| Compound | Space group | Case | Method | Result | observed |
|---|---|---|---|---|---|
| Mg2Cd4TeSSe4 | No. 12 | -2.25% biaxial strain in the (001) plane, other dimensions held | N12 | total energy per atom referenced to zero strain 11.64 meV per atom; average in-plane stress (tensile positive) -3.583 GPa | - |
| lithium hexafluorogermanate (Li2GeF6) | No. 162 | - | vdW-DF2 | atomic volume 10.3 Å3/atom | Li2GeF6 (P321): volume = 10.48 Å³/atom (diffraction) |
| ordered Ba0.5Ca0.5Se | No. 166 | - | r2SCANh | calculated electronic band gap 2.84 eV | - |
| NaAg2ScCl6 | No. 148 | - | PET-OMat-S+D3(BJ) (machine-learned potential) | atomic volume 23.5 Å3/atom | - |